Calculated properties

DFT-LDA predicts that CuCrS2 (R3m, no. 160) (under +3% of biaxial strain in the (0001) plane) has a max. atomic spin moment m_s of 2.664 μB. Experimentally, unstrained CuCrS2 (R3m) has an ordered moment of 2.37 μB (for Cr, by neutron diffraction).